DFT results

[LDA] MgO2 (Pa-3), +1% (110) biaxial strain: cell volume per atom = 9.2 Å^3/atom
[revTPSS] Sn3Ge4Si3 (Cm), +2% (11-20) biaxial strain: cell volume per atom = 26.2 Å^3/atom
[GFN1-xTB (tight binding)] Ni4GeSi3 (Pm), +3% (001) biaxial strain (remark: doubtful: it relaxed to a cell whose proportions differ from the given one's by over 8%): cell volume per atom = 14.1 Å^3/atom
[GGA-PBE] AgAl (Pmmn): cell volume per atom = 16.8 Å^3/atom [expt.: AgAl (R-3m): volume = 17.18 Å³/atom (diffraction)]
[MACE-MPA-0+D3(BJ) (machine-learned potential)] AlB3N4 (Imm2), pressurized to 1.5 GPa: cell volume per atom = 9.1 Å^3/atom
[PET-MAD-S 1.6 (machine-learned potential)] ScInGaN3 (C2/c): cell volume per atom = 11.1 Å^3/atom
[MACE-MPA-0 (machine-learned potential)] InGaTeSe (Ima2), -1% [100] uniaxial strain: cell volume per atom = 29.4 Å^3/atom
[PET-OMat-S (machine-learned potential)] MgZn4S5 (R3m): cell volume per atom = 20.8 Å^3/atom